According to vdW-DF-cx, zircon-type ytterbium orthovanadate has a lattice constant a of 7.063 angstrom and a c lattice constant of 6.228 angstrom. Experiment gives YbVO4 (I41/amd) a = 7.043, c = 6.248 Å (zircon).
According to r2SCAN+U, perovskite KCoF3 in Pm-3m (remark: with HSE06's ε∞) has a highest zone-centre mode frequency (LO/TO splitting included) of 527 1/cm.
At the r2SCAN+rVV10 level, α-cesium chloride in Pm-3m, No. 221 shows an electronic dielectric constant of 2.79. In the lab, CsCl (Pm-3m) shows an electronic permittivity of 2.6 (table mostly at 300 K).
At the AM05 level, fluorite-type strontium chloride shows a bulk modulus B_0 of 34 GPa. When SrCl2 (Fm-3m) is measured, the bulk modulus is 36.81 GPa (fluorite, single crystal, 298 K, adiabatic, Hill average from single-crystal elastic constants, Brillouin scattering).
At the B3LYP level, zirconium tin carbide MAX phase shows a lattice constant a of 3.405 angstrom and a c lattice constant of 14.727 angstrom. As measured, it has a = 3.358, c = 14.57 Å (211 MAX phase).
According to r2SCAN, harmonic, chalcopyrite-type zinc germanium phosphide (remark: without LO-TO splitting) has an ω_max(Γ) of 394 1/cm. In experiments on it, the highest zone-centre phonon is 399 cm⁻¹ (optical phonon spectroscopy).
At the DFT (PBEsol) level, LaNi in Cmcm, No. 63 shows an enthalpy of formation of -0.29 eV atom⁻¹. Experiment gives it a formation enthalpy of -49.6 kJ/mol (CrB type).
According to DFT-LDA, tetragonal bismuth oxide bromide in P4/nmm, No. 129 has a lattice constant a of 3.883 angstrom and a c lattice constant of 7.886 angstrom. Experimentally, it has a = 3.93, c = 8.13 Å (E0_1 type).